1. ZnTiO3 in R-3c: mBJ calculated band-gap energy 3.22 eV [measured: ZnTiO3 (R-3): band gap 3.06 eV]
2. L10 NiFe, +0.75% [001] uniaxial strain: WC calculated band-gap energy 0.00 eV
3. ordered In0.5Ga0.5S0.5Se0.5, nanosheet, under an in-plane biaxial strain of -1%: HSE06@PBE calculated band-gap energy 2.18 eV
4. In4Te3 in R-3m: optB88-vdW calculated band-gap energy 0.00 eV [measured: In4Te3 (In4Se3 type, orthorhombic, Pnnm): band gap 0.48 eV (direct)]
5. Zr3Si5C8 in P3m1, No. 156, +2% [0001] uniaxial strain, lateral dimensions fixed: PBE calculated band-gap energy 0.79 eV
6. ordered GaP0.5As0.5 in P3m1, No. 156: HSE06@PBE calculated band-gap energy 1.62 eV [measured: GaP0.5As0.5 (alloy, F-43m): band gap 2.0 eV (300 K)]
7. CO2 in P6222, No. 180: HSE06@PBE calculated band-gap energy 8.64 eV
8. NbW3Se8 in Imm2, No. 44, -1% (010) biaxial strain: GFN1-xTB (tight binding) calculated band-gap energy 0.00 eV
9. ilmenite-type ZnSiO3: PBEsol+U calculated band-gap energy 4.87 eV
10. ilmenite-type SnMnO3, under 7.5 GPa pressure: r²SCAN+rVV10 calculated band-gap energy 0.68 eV
11. VTaSi2 in Cmmm, No. 65, in the HfTaSi2 lattice: LDA calculated band-gap energy 0.00 eV
12. La2S2Te in I4/mmm, No. 139, under 2 GPa pressure: HSE06@PBE calculated band-gap energy 1.93 eV
13. 3C-SiC in F-43m, +1% biaxial strain in the (001) plane, other dimensions held: GW (G0W0@PBE) calculated band-gap energy 2.12 eV [measured: unstrained SiC (β, sphalerite, F-43m): band gap 2.3 eV (298 K)]
14. NaLi2F3 in I4/mmm, No. 139: PBE calculated band-gap energy 7.33 eV
15. Li2AgCl3 in Immm, No. 71, +2.4% (100) biaxial strain: HSE06 calculated band-gap energy 4.19 eV
16. ordered SrZr0.5Ti0.5O3 in Pmm2, No. 25: HSE06 calculated band-gap energy 4.05 eV
17. La2YAl3O9 in Cmmm, +3% biaxial strain in the (001) plane, other dimensions held: PBE calculated band-gap energy 2.89 eV
18. ordered Si0.5Ge0.5 in P3m1, No. 156: GW (G0W0@PBE) calculated band-gap energy 0.85 eV [measured: Si0.5Ge0.5 (alloy, amorphous): optical gap 1.43 eV (film, hydrogenated a-Si,Ge:H, about 50 at.% Ge, magnetron sputtered, Tauc plot)]
19. zinc-blende HgSe in F-43m: PBE0 calculated band-gap energy 0.00 eV [measured: band gap 0.0 eV (zero-gap material)]
20. In2Ga2Al3P7 in I-4m2, No. 119: r2SCAN calculated band-gap energy 1.88 eV
21. Al3NP2 in P3m1, No. 156, +1.5% (0001) biaxial strain: B3LYP calculated band-gap energy 1.53 eV
22. Bi4NO4Br in C2/m, No. 12: WC calculated band-gap energy 0.48 eV
23. ordered Ge0.625Si0.375 in Cm, No. 8, (001) in-plane biaxial strain of +3%, no out-of-plane cell relaxation: GFN1-xTB (tight binding) calculated band-gap energy 0.20 eV
24. ilmenite CdSnO3, +1.6% [0001] uniaxial strain: PBEsol calculated band-gap energy 1.03 eV [measured: unstrained CdSnO3 (ilmenite, R-3): band gap 3.07 eV]